Computed values

## Bi4GeSe7 (P-3m1)
HSE06 hybrid DFT results
calculated band gap Eg: 0.86 eV

## CrTi2B2 (P4/mbm)
r2SCAN meta-GGA results
calculated band gap Eg: 0.00 eV

## Ga4GeSb2Se (I-42m)
HSE06 hybrid DFT results
calculated band gap Eg: 0.72 eV

## rock-salt magnesium sulfide (Fm-3m)
DD-RSH-CAM results
calculated band gap Eg: 4.47 eV

## RhScTe (F-43m)
HSE06 hybrid DFT results
calculated band gap Eg: 1.00 eV

## GaBaSi (P-6m2)
r2SCAN meta-GGA results
calculated band gap Eg: 0.00 eV

## Ti3Sn2O10 (P42/mnm)
r2SCAN+rVV10 results
calculated band gap Eg: 2.25 eV

## columbite-type Ti2ZrO6
HSE06 hybrid DFT results
calculated band gap Eg: 4.90 eV

## SrCu2SnSe4 (copper strontium tin selenide) (I-4)
r2SCAN meta-GGA results
calculated band gap Eg: 0.21 eV

## ZnCaO2 (Pnma)
G0W0 with spin-orbit coupling results
calculated band gap Eg: 4.30 eV

## Hf36O (P-3m1), no spin
r2SCAN meta-GGA results
calculated band gap Eg: 0.00 eV

## Ti2Ca2O5Br2 (I4/mmm)
HSE06 hybrid DFT results
calculated band gap Eg: 3.70 eV

## Sn16Zn7Cd8PdSb32 (P-4)
HSE06 hybrid DFT results
calculated band gap Eg: 0.00 eV

## Sn4Zr5 (P63/mcm)
r2SCAN+rVV10 results
calculated band gap Eg: 0.00 eV

## Pr3Pt3Sb4 (I-43d)
r2SCAN meta-GGA results
remark: 4f levels left out
calculated band gap Eg: 0.00 eV

## SrZnO2 (strontium zinc oxide) (Pnma)
HSE06 hybrid DFT results
calculated band gap Eg: 3.90 eV
observed: SrZnO2 (Pnma): band gap 3.95 eV (nanostructure, optical absorption edge)